| crystal | space group | case | method | remark | result | measured |
|---|---|---|---|---|---|---|
| (111) Cu3Au-type PdAu$_{3}$ surface | - | film thickness 7.0 Å | EAM (force field) | - | specific surface energy 1.1 J/m² | - |
| InN | - | (110) film, about 11 Å thick, with B for the outermost In | PBE0@PBE | - | computed band gap 1.4 eV | - |
| (110) NaCl-type SnSe surface | - | film thickness 12.6 Å | HSE06 hybrid DFT | - | ionisation energy 4.7 eV | SnSe (orthorhombic (GeS-type, Pnma)): ionisation energy = 4.92 eV ((100) face, XPS secondary cut-off) |
| BN | P-6m2, No. 187 | nanosheet, 4-layer | GLLB-SC | - | electron effective mass m* 0.55 m_0 | - |
| Ti$_{3}$ZrCrN$_{5}$ | Cm, No. 8 | - | GGA-PBEsol | doubtful: the k-mesh, or the interpolation on it, may be too coarse | density of states N(E) averaged over approximately E$_{F}$ ± 0.4 eV 0.461 states/eV per atom | - |
| Ge4Si | C2/m | (100) surface, 5.7 Å film, hydrogen-capped | HSE06@PBE | - | computed band gap 2.4 eV | bulk Ge0.8Si0.2 (alloy, Fd-3m): band gap = 0.86 eV (single crystal) |
| Sb$_{2}$Te$_{3}$ | - | nanosheet | r2SCAN meta-GGA | - | conduction band minimum below the vacuum level 3.9 eV | - |
| (110) W$_{6}$Mo surface | C2/m, No. 12 | film thickness 4.3 Å | GGA-PBEsol | - | average nearest-neighbor distance ⟨d$_{NN}$⟩ 2.493 Å; slab thickness d between the centres of the outermost atoms 3.087 Å; minimum interatomic distance 2.462 Å | - |
| GaAl$_{2}$As$_{3}$ | Immm, No. 71 | - | SevenNet-0 (machine-learned potential) | - | volume 19 A^3/atom | - |
| Nb | Im-3m | (110) surface, 4.7 Å film | EAM (force field) | - | specific surface energy 2.0 J/m² | Nb (Im-3m): mean surface energy = 2.1 J/m² (high temperature, near melting point) |
| Hf4PtCd | - | (100) film, about 12 Å thick ({001} on the underlying tetragonal axes), with Zr for the outermost Hf | r2SCAN meta-GGA | - | density of states N(E) averaged over approximately E$_{F}$ ± 0.2 eV 1.172 states/eV per atom | - |
| beta-Y$_{2}$Si$_{2}$O$_{7}$ | C2/m, No. 12 | - | GGA-PBE | - | computed band gap 4.9 eV | - |